Computed values

Calculations on BaSrHf2O6 [Fm-3m] (+1% biaxial (111) strain at constant perpendicular cell length) with HSE06@PBE yield a theoretical band gap Eg of 5.28 eV.

Calculations on Cu7Al2Ga2 [P-6m2] with GGA-PBE yield an E_form of -0.12 eV/atom.

With PBE+D3(BJ), we obtain for GeCrTe3 [R-3] (biaxially strained by -2% in the (0001) plane) (remark: doubtful: the gap is so narrow that the bands may be crossed or inverted) a theoretical band gap Eg of 0.04 eV. In the lab, unstrained GeCrTe3 (R-3) shows a band gap of 0.6 eV (indirect, approximate).

With MS2, we obtain for CsCl [F-43m] an energy difference ΔE vs. the rock salt (B1) structure of 105.0 meV/atom.

With GGA-PBE, we obtain for CuBiOTe [P4/nmm] (biaxially strained by -1% in the (001) plane) (remark: doubtful) a density of states within about 0.2 eV of the Fermi energy of 0.095 states/eV per atom.

With r²SCAN, we obtain for 19H-SiC [P3m1] (-0.5% biaxial strain in the (10-10) plane) a me* of 0.40 m0. In the lab, unstrained SiC (α, P63mc) shows an electron mass of 0.6 m_e (averaged effective mass).

Calculations on In3NAs2 [Imm2] (biaxially strained by +2% in the (001) plane) with GGA-PBEsol yield an a-axis length of 4.101 Å, a b-axis length of 12.47 Å, a cell parameter along the c axis of 5.500 Å, a density ρ of 6.003 g/cc, a mean nearest-neighbor separation of 2.334 Å and a minimum first-shell coordination distance d_min of As of 2.608 Å.

Calculations on SnGeSi2O8 [Immm] with GGA-PBE yield a volume of 9.6 Å3/atom.

Calculations on SrAl2PbO6 [P4/mmm] (pressure: 3 GPa) with PET-OMAD-S (machine-learned potential) yield a volume of 10.5 Å3/atom.

With GGA-PBEsol, we obtain for hcp Pd [P63/mmc] a volume of 14.6 Å3/atom. Measurements on Pd (Fm-3m) find a volume of 14.71 Å³/atom (diffraction).

With LAK, we obtain for MnGeO3 ilmenite a theoretical Eg (direct) of 2.402 eV.

With PET-OMat-S (machine-learned potential), we obtain for SrTiNi2Bi2 [R3m] a bulk modulus B of 61 GPa.

With GGA-PBEsol, we obtain for ordered CoGe0.4Si0.6 [C2/m] (biaxially strained by -0.75% in the (001) plane) an a-axis length of 12.64 Å, a b-axis length of 3.829 Å, a cell parameter along the c axis of 4.839 Å, a density ρ of 7.893 g/cc, a mean nearest-neighbor separation of 2.348 Å and a minimum first-shell coordination distance d_min of Ge of 2.351 Å.

Calculations on Sn2Ge3SiN8 [Cm] with PET-OMAD-S (machine-learned potential) yield a volume of 10.7 Å3/atom.

Calculations on rock-salt NbC [Fm-3m] with GGA-PBE (remark: doubtful: it includes the strain energy of another functional's geometry) yield an E_form of -0.62 eV/atom. In experiments on it, the formation enthalpy is -140.7 kJ/mol (298 K).

With PBE0, we obtain for Ti3Se2O4 [C2] (+3% biaxial (001) strain at constant perpendicular cell length) a theoretical band gap Eg of 3.00 eV.